As2O5 (P212121): theory against experiment

### Formation energy
| source | value | notes |
|---|---|---|
| optB88-vdW | -1.178 eV/atom | calculated |
| vdW-DF3-opt2 | -1.189 eV/atom | calculated |
| PBE | -1.055 eV/atom | calculated |
| PET-OMATPES (a learned potential that was trained on r²SCAN), at its own relaxed structure and not DFT's | -1.193 eV/atom | calculated |
| MACE-MPA-0 (a learned potential that was trained on PBE), at its own relaxed structure and not DFT's | -0.999 eV/atom | calculated |
| PBE0 | -1.127 eV/atom | calculated |
| LDA | -1.399 eV/atom | calculated |
| r2SCAN | -1.209 eV/atom | calculated |
| RPBE | -0.881 eV/atom | calculated |
| PBEsol | -1.18 eV/atom | calculated |
| HSE06 | -1.142 eV/atom | calculated |
| PBE+D3 | -1.091 eV/atom | calculated |
| PET-OMat (a learned potential that was trained on PBE), at its own relaxed structure and not DFT's | -1.051 eV/atom | calculated |
| PET-MAD (a learned potential that was trained on r²SCAN), at its own relaxed structure and not DFT's | -1.196 eV/atom | calculated |
| lab | -914.6 kJ/mol, or -1.3542 eV/atom | formation enthalpy, 298 K |
| lab | -924.9 kJ/mol, or -1.369 eV/atom | formation enthalpy, orthorhombic, 298.15 K |

### Cohesive energy
| source | value | notes |
|---|---|---|
| RPA, on the r²SCAN structure | 3.9 eV/atom | calculated |
| r2SCAN | 4.06 eV/atom | calculated |
| diffusion Monte Carlo, on the r²SCAN structure | 4.14 eV/atom | calculated |
| diffusion Monte Carlo on cohesion (with LDA's fixed nodes) | 4.11 eV/atom | calculated |
| r²SCAN+rVV10 | 4.17 eV/atom | calculated |
| lab | 4.32 eV per atom | - |

### Bulk modulus
| source | value | notes |
|---|---|---|
| r2SCAN | 96.9 GPa | calculated |
| r²SCAN+rVV10 | 98 GPa | calculated |
| lab | 78.1 GPa | - |

### Volume
| source | value | notes |
|---|---|---|
| r2SCAN | 12.24 Å³/atom | calculated |
| LDA | 11.95 Å³/atom | calculated |
| PBE0 | 12.25 Å³/atom | calculated |
| BEEF-vdW | 12.8 Å³/atom | calculated |
| optB86b-vdW | 12.39 Å³/atom | calculated |
| PBE | 12.8 Å³/atom | calculated |
| PBE+D3 | 12.51 Å³/atom | calculated |
| AM05 | 12.4 Å³/atom | calculated |
| HSE06 | 12.2 Å³/atom | calculated |
| revPBE | 13.11 Å³/atom | calculated |
| MACE-MPA-0 (a learned potential that was trained on PBE), at its own relaxed structure and not DFT's | 12.95 Å³/atom | calculated |
| PET-OMat (a learned potential that was trained on PBE), at its own relaxed structure and not DFT's | 12.89 Å³/atom | calculated |
| vdW-DF3-opt2 | 12.4 Å³/atom | calculated |
| PBEsol | 12.34 Å³/atom | calculated |
| lab | 12.07 Å³/atom | diffraction |

### Debye temperature
| source | value | notes |
|---|---|---|
| r2SCAN | 464 K | calculated |
| lab | 240 K | measured at about half the Debye temperature |